Ti4CrMoN6 (space group C2/m), +3.6% uniaxial strain along [100] by r2SCAN => total magnetic moment per atom 0.22 μB/atom
intermetallic NbW2Mo (space group C2/m, #12), C2/m order with 44% unlike pairs by PBEsol => formation energy per atom -0.07 eV per atom
Y3Sc4InN8 (space group Pm), at 1.5 GPa by PBE => calculated bandgap energy 0.49 eV
rutile SnO2, +1.5% shear strain between [100] and [001] by MACE-MPA-0+D3(BJ) (machine-learned potential) (remark: without LO-TO splitting) => top zone-centre optical mode 727 cm^-1; vs experiment: unstrained SnO2 (rutile, P42/mnm): highest zone-centre phonon = 779.5 cm⁻¹ (powder, 80 K, Raman spectroscopy)
yttrium scandium indium nitride (YScIn2N4) (space group Imma, #74), Imma order with 62% unlike pairs by AM05 (remark: doubtful: the gap is so narrow that the bands may be inverted) => conduction-band effective mass 0.10 mₑ
Gd2Mo2O7 (space group Fd-3m), -0.5% uniaxial strain along [001] by PBEsol => density 7.551 g cm⁻³, mean nearest-neighbour distance 2.075 Å, d_min(Mo–first shell) 2.018 Å, largest Mo–ligand distance in the first coordination shell 2.019 Å, ⟨ε⊥⟩ 0.172 %
Al2NP (space group R3m), +1.5% biaxial strain in the (0001) plane, other dimensions held by PBE+D3(BJ) => strain energy 5.153 meV atom⁻¹, average in-plane stress (σxx + σyy)/2 (tensile > 0) 3.663 GPa
WRu3N4 (space group P-3m1) by PBEsol => electronic DOS in a window of about ±0.2 eV centered on the Fermi energy 0.982 states/eV per atom
intermetallic Co3Cu (space group P-6m2, #187) by PBEsol => lowest optical phonon frequency at Γ (imaginary shown as negative) 92.04 cm^-1
KLaTi2O6 (space group Fm-3m) by PBEsol => conduction-band effective mass 0.56 mₑ
Sc3InN4 (space group I4/mmm) by HSEsol => calculated bandgap energy 1.58 eV
SrCaNbZrO6 (space group F-43m, #216) by PBE => electronic DOS in a window of about ±0.2 eV centered on the Fermi energy 0.208 states/eV per atom
intermetallic InBi (space group Immm, #71), -0.5% uniaxial strain along [100] by MACE-MPA-0 (machine-learned potential) => volume 30.6 A^3/atom; vs experiment: unstrained InBi (P4/nmm): volume = 29.88 Å³/atom (diffraction)
lanthanum chromium tin oxide (La3Cr5SnO14) (space group P321, #150) by PBE+U => total magnetic moment per atom 0.65 μB/atom
hafnium zirconium oxide (HfZr2O6) (space group C2, #5) by TPSS => calculated Eg (direct) 5.123 eV
cesium rubidium tantalum oxide (Cs2RbTaO8) (space group I-42m, #121), +2% biaxial strain in the (001) plane by LDA => strain energy 3.763 meV atom⁻¹, average in-plane stress (σxx + σyy)/2 (tensile > 0) 1.726 GPa